Calculated properties

Formula; Symmetry; Theory; Remark; Result; expt.
CrRh2O6; P-31m; DFT-r2SCAN; -; "Cr 3d projected DOS at the Fermi level (states/eV per Cr atom) 0.52; Rh 4d projected DOS at the Fermi level (states/eV per Rh atom) 0.49; O 2p projected DOS at the Fermi level (states/eV per O atom) 0.26"; -
α-SnS; Pnma; r²SCAN+rVV10; -; "calculated direct band gap deformation potential ∂Eg,dir/∂ln V 4.46 eV; hydrostatic bulk modulus 30.8 GPa"; bulk modulus 36.6 GPa (synchrotron powder XRD under pressure)
ScRhGa; Pnma; DFT-r2SCAN; -; average imaginary part of the interband relative permittivity (800–2500 nm) 31; -
orthorhombic CaLaMg10; Pmmm, No. 47; DFT-r2SCAN; metallic, and in good metals electrons carry most of the heat; "Pugh's ratio B/G 1.37; longitudinal acoustic velocity 5.66 km s⁻¹; transverse speed of sound 3.44 km s⁻¹; Debye sound velocity vD 3.80 km s⁻¹; Debye temperature θD 380 K; minimum phonon thermal conductivity 0.79 W/(m·K)"; -
cubic Ba2LuNpO6; Fm-3m, No. 225; r²SCAN+U; -; "main component Vzz of the EFG tensor at Ba 0.51 ×10²¹ V/m²; asymmetry parameter of the electric field gradient at Ba 0.00; modulus of the barium nuclear quadrupole coupling e²Qq/h 2.90 MHz; highest ν_NQR(Ba) 1.45 MHz; main component Vzz of the EFG tensor at Lu 1.21 ×10²¹ V/m²; asymmetry parameter of the electric field gradient at Lu 0.00"; -
rhombohedral ScPd4Zn3; R-3m, No. 166; DFT-r2SCAN; -; "main component Vzz of the EFG tensor at Sc 0.07 ×10²¹ V/m²; asymmetry parameter of the electric field gradient at Sc 0.00; modulus of the scandium nuclear quadrupole coupling e²Qq/h 0.353 MHz; highest ν_NQR(Sc) 0.076 MHz"; -
ZnInGaTe2S2; P1; r²SCAN+rVV10; -; VB1–VB2 splitting 0.17 eV; -
tetragonal CaZrPd6; P4/mmm, No. 123; DFT-r2SCAN; -; average imaginary part of the interband relative permittivity (800–2500 nm) 11; -
tetragonal Ba2Pt4Zn3Ga; P-4m2, No. 115; DFT-r2SCAN; -; "4s orbital population per Ga atom (occupied states) 1.5; gallium 4s band centre (filled states only, Fermi level at zero) -6.32 eV; 4p orbital population per Ga atom (occupied states) 2.4; gallium 4p band centre (filled states only, Fermi level at zero) -3.47 eV"; -
monoclinic TiV6Mn2; C2/m, No. 12; DFT-r2SCAN; -; stiffness coefficient c46 -3.8 GPa; -
Cs2Sc2NpTe6; C2/m; r²SCAN+rVV10; -; magnetization M 0.0 Bohr magnetons per atom; -
tetragonal YAu2Ge2; I4/mmm, No. 139; DFT-r2SCAN; -; "L* value 77; CIELAB a* (+ red, − green) -1; CIELAB b* -1; CIELAB chroma C* 2"; -